First-principles data

rock-salt InN (Fm-3m), on the lattice of ScN by r2SCAN+SOC => calculated band gap 1.19 eV; vs expt.: unstrained InN (wurtzite, P63mc): band gap 0.69 eV (0 K)
Na2 O1 Se1 (P31m), using the Na₂SO cell parameters by HSE06@PBE => calculated band gap 1.67 eV
Sb₂Te₃ (antimony telluride), ultrathin sheet by HSE03 => calculated band gap 1.04 eV
wurtzite aluminum nitride (P6₃mc), using the GaN cell parameters by PBE0 => calculated band gap 5.24 eV; vs expt.: unstrained AlN (wurtzite, P63mc): band gap 6.1 eV (0 K)
Al2 N1 P1 (P3m1), +2% equibiaxial strain in (0001) by r²SCAN (remark: doubtful: the gap is so narrow that the bands may be crossed or inverted) => calculated band gap 0.12 eV
Co2GaAl (P4/mmm), +1.6% biaxial strain in the (100) plane by optB88-vdW => calculated band gap 0.00 eV
ZnO (zinc oxide) (F4̄3m) by PBE0 => calculated band gap 3.00 eV; vs expt.: band gap 3.27 eV (zinc blende)
gamma′-trinickel aluminide (Pm3̄m) by RPBE => calculated band gap 0.00 eV; vs expt.: band gap 0 eV (Cu3Au type, a metal, no gap)
AgCuO2 (C2/m), -2% biaxial strain in the (001) plane by PBE => calculated band gap 0.00 eV
Al2 O6 Y1 Yb1 (P3̄m1) by PBE => calculated band gap 0.00 eV
YNbO4 (P-4m2), at 12 GPa by r²SCAN => calculated band gap 2.04 eV; vs expt.: YNbO4 (C2/c) at ambient pressure: band gap 4.4 eV (transmittance)
CdZnS2 (R3m) by HSE06@PBE => calculated band gap 2.39 eV